- Ca₆HfSe₈ (Fm3̄m, No. 225): DFT-r2SCAN formation energy -2.2 eV atom⁻¹
- TaAgZn₂ (P4mm, No. 99): r2SCAN+SOC formation energy 0.0 eV atom⁻¹
- TaNbMo (Imma, No. 74): SevenNet-0 (machine-learned potential) formation energy 0.0 eV atom⁻¹
- La₃CoAl₃Si₂ (P6̄2m, No. 189): MS1 formation energy -0.6 eV atom⁻¹
- Mg₃Zr₂Ru (P4/mmm, No. 123): DFT-PBEsol formation energy -0.1 eV atom⁻¹
- TaPtAl (I4mm): RPA@r2SCAN formation energy -0.7 eV atom⁻¹
- α-Si₃N₄: WC (remark: doubtful: it includes the strain energy of another functional's geometry) formation energy -1.2 eV atom⁻¹ [lab value: formation enthalpy -828.7 kJ/mol (powder, 298.15 K, fluorine combustion calorimetry)]
- Nb₂B (R3m, No. 160): DFT (LDA) (remark: doubtful: it includes the strain energy of another functional's geometry) formation energy -0.2 eV atom⁻¹
- TaMnCoAl (F-43m): PET-OMat-S+D3(BJ) (machine-learned potential) formation energy -0.4 eV atom⁻¹
- RbCa₂TaO₅ (Immm, No. 71): mBEEF formation energy -3.0 eV atom⁻¹
- RbLi2ScP2 (P-3m1): DFT-r2SCAN formation energy -1.0 eV atom⁻¹
- ZnGaPS (R3m): DFT (LDA) formation energy -0.6 eV atom⁻¹
- MoCo8 (I4/mmm): PET-OMat-S (machine-learned potential) formation energy 0.1 eV atom⁻¹
- elpasolite Cs₂NaLuBr₆ (Fm3̄m, No. 225): DFT-r2SCAN formation energy -2.2 eV atom⁻¹
- Pb₂GeSiTe₈ (C2/m, No. 12): optB86b-vdW (remark: doubtful: it includes the strain energy of another functional's geometry) formation energy 0.1 eV atom⁻¹
- Ni₆Ga₄AlIn (I4/mmm, No. 139): vdW-DF2 (remark: doubtful: it includes the strain energy of another functional's geometry) formation energy 0.0 eV atom⁻¹
- In₃GaAl₂As₆ (Pmm2, No. 25): DFT (LDA) formation energy -0.3 eV atom⁻¹
- AuAg (P6̄m2, No. 187): PET-OMAD-S (machine-learned potential) formation energy 0.0 eV atom⁻¹ [lab value: Ag0.5Au0.5 (alloy, Fm-3m): formation enthalpy -0.95 kcal/mol (solid solution)]
- LuPdSn (P6̄2m, No. 189): DFT-r2SCAN formation energy -0.9 eV atom⁻¹
- Ca₂OPo (P4/nmm, No. 129): DFT-PBEsol formation energy -2.2 eV atom⁻¹
- CaAuAgSiGe (C2221): vdW-DF2 formation energy -0.3 eV atom⁻¹
- Hf₂Ta₂C₃N (Pmmm, No. 47): r2SCAN+SOC (remark: doubtful: it includes the strain energy of another functional's geometry) formation energy -1.1 eV atom⁻¹
- SrCaZrPbO₆ (R3, No. 146): DFT-r2SCAN formation energy -2.7 eV atom⁻¹
- Ni₂AuPb (P4/mmm, No. 123): RPA@r2SCAN formation energy 0.1 eV atom⁻¹
- YTiRh₂ (P4/mmm, No. 123): DFT-PBEsol formation energy -0.7 eV atom⁻¹
- LaZrAs₂ (R3̄m, No. 166): DFT-PBEsol formation energy -1.4 eV atom⁻¹
- Ga₅P₃As₂ (Imm2, No. 44): SCAN (remark: doubtful: it includes the strain energy of another functional's geometry) formation energy -0.4 eV atom⁻¹
- Sn5S2Se2Te (R3m): DFT-PBEsol formation energy -0.4 eV atom⁻¹
- GaSBr (C2/m): r2SCAN+rVV10 formation energy -1.0 eV atom⁻¹
- ZrRuAl (P6̄2m, No. 189): PET-OMat-S (machine-learned potential) formation energy -0.6 eV atom⁻¹
- Ag2HgGeTe2S2 (C2): PBEsol+D3(BJ) (remark: doubtful: it includes the strain energy of another functional's geometry) formation energy -0.1 eV atom⁻¹
- Zr3In2Si (P4/mmm): DFT-HSE06 formation energy -0.5 eV atom⁻¹